formula	symmetry	system	theory	remark	result	experimental value
Pd₂GeSi	P4/mmm	(110) slab, film thickness 4.3 Å	GGA-PBE	-	surface energy 0.64 J/m2	-
2H-silicon carbide	-	-	Tersoff (force field)	-	shear modulus (Hill average) 183.0 GPa; Young's modulus (Hill average) 431.7 GPa; energy of mixing from Si and C in the P63/mmc structure -338.4 meV/atom; Poisson's ratio (Hill average) 0.179; longitudinal speed of sound in a polycrystal 12.07 km/s; transverse speed of sound in a polycrystal 7.545 km/s	SiC (4H, P63mc): Poisson's ratio = 0.14; SiC (phase not stated): shear modulus = 165 GPa, longitudinal speed of sound = 13.06 km/s, transverse speed of sound = 7.27 km/s; SiC (α (6H), P63mc): Young's modulus = 450 GPa
CoNiGeSi	Pmc21	(010) surface, 17.7 Å film	r²SCAN	doubtful: it includes the strain energy of another functional's geometry	surface energy 2.11 J/m2	-
InGaAsSb	Pmm2	(010) slab, film thickness 11.0 Å	HSEsol	-	ionization energy 4.85 eV	-
Ge₂Bi₂Se₅	P3̄m1	two-dimensional structure, 2 monolayers	rev-vdW-DF2	-	electron affinity 5.05 eV	-
TlAlPAs	P3m1	-	HSE	-	theoretical widest gap near the Fermi level 0.584 eV; theoretical gap between filled and empty levels 0.584 eV	-
w-boron nitride	P6₃mc	(112̄0) slab, film thickness 8.9 Å	GGA-PBE	doubtful: it includes the strain energy of another functional's geometry	surface energy 2.20 J/m2	-
VNbCN	R3m	Cl substitutional on C, substituted fraction x = 1/7	GGA-PBE	-	density of states within about 0.4 eV of the Fermi level 0.585 states/eV per atom	-
Na₆ZnSn₂ intermetallic	C2/m	Sb substitutional on Sn, with 25% antimony	GGA-PBE	-	density of states within about 0.4 eV of the Fermi level 0.248 states/eV per atom	-
B2 iron rhodium	Pm3̄m	Au substitutional on Rh, substituted fraction x = 1/16	GGA-PBEsol	-	density of states within about 0.4 eV of the Fermi level 1.117 states/eV per atom; spin polarisation near the Fermi level -65.17 %; net spin moment of the cell 65.37 μB; largest spin moment on one atom 3.116 μB	-
niobium tungsten telluride (NbWTe₄)	P6̄m2	-	LDA	doubtful: the average over energy may be far from the value at the Fermi level itself, and can even change the other way	density of states within about 0.4 eV of the Fermi level 0.477 states/eV per atom	-
tungsten vanadium oxide (WVO₄)	Cmmm	(100) slab, film thickness 6.6 Å	GGA-PBE	-	mean distance to the nearest neighbour 1.870 Å; distance between the film's outermost nuclei 6.268 Å; shortest distance between two atoms 1.759 Å	-
tantalum vanadium nitride (TaVN₂)	P6̄m2	-	GGA-PBEsol	-	lattice constant a 2.837 Å; lattice constant c 5.490 Å; density 11.28 g/cm³; mean distance to the nearest neighbour 2.112 Å; shortest distance between two atoms 2.086 Å	-
ReFe₃ intermetallic	P6₃/mmc	(0001) slab, film thickness 8.0 Å	GGA-PBE	doubtful: it includes the strain energy of another functional's geometry	surface energy 2.98 J/m2	-
Ge₃Si₃N₈	Pm	Al substitutional on Si (site 2 of 3), substituted fraction x = 1/6	GGA-PBE	-	lattice constant a 7.913 Å; lattice constant b 3.028 Å; lattice constant c 7.975 Å; mean distance from the doped site to its 4 nearest neighbours 1.839 Å; change in volume per atom 1.792 %	-
NaGeI₃	P2₁/m	-	MACE-MPA-0+D3(BJ) (machine-learned potential)	-	volume 36.2 Å³/atom	-
nickel monosilicide	Pmmn	(001) slab, film thickness 18.7 Å	GGA-PBE	doubtful: it includes the strain energy of another functional's geometry	surface energy 1.82 J/m2	-
titanium niobium boride (TiNbB₂)	Amm2	(010) slab, film thickness 6.5 Å	r2SCAN+rVV10+SOC	-	density of states within about 0.2 eV of the Fermi level 0.665 states/eV per atom	-
PtZnGa2Al2	R3m	(010) surface, 4.2 Å film	PW91	-	density of states within about 0.2 eV of the Fermi level 0.441 states/eV per atom	-
Pt₆GeSn	P4/mmm	-	GGA-PBE	-	volume 16.2 Å³/atom	-
GaAl2N3	Cm	-	GGA-PBEsol	-	mean distance from Ga to its 4 nearest neighbours 1.940 Å	-
rock-salt PbTe	Fm-3m	neutral Pb-on-Te antisite, 32-atom cell, Te-rich	rev-vdW-DF2	doubtful: it includes the strain energy of another functional's geometry	defect formation energy 3.06 eV	-
Mg2Zn2SnGe3O12	R3	-	GGA-PBE	-	energy of formation -1.82 eV/atom	-
clausthalite (lead selenide)	-	(110) slab, film thickness 8.7 Å	r²SCAN	-	electron affinity 3.53 eV	PbSe (Fm-3m): electron affinity = 4.2 eV
Ga2GeSiO7	Cm	(010) surface, 4.1 Å film	GGA-PBEsol	-	surface energy 1.42 J/m2	-
Ti3VO8	Cm	-	HSE03	-	largest spin moment on one atom 0.752 μB	-
layered hexagonal AlN	P63/mmc	Er substituting for Al, 1 in 16	GGA-PBE	-	substitution energy 1.97 eV	-
In₂Al₃P₄As	Imm2	(100) slab, film thickness 4.0 Å	GGA-PBE	-	electron affinity 3.83 eV	-
SiS2	P21/c	-	MACE-MPA-0+D3(BJ) (machine-learned potential)	-	volume 23.2 Å³/atom	SiS2 (I-42d): volume = 21.34 Å³/atom (diffraction)
indium aluminum carbide (InAl₃C₃)	P6̄m2	-	MS2	doubtful: it includes the strain energy of another functional's geometry	energy of formation 0.27 eV/atom	-
In₄PAs₃	Amm2	-	LDA	-	bulk modulus 62 GPa	-
Pb2SnSSe2	P3m1	-	GGA-PBE	-	lowest optical phonon at the zone centre (negative if imaginary) 14.07 cm⁻¹	-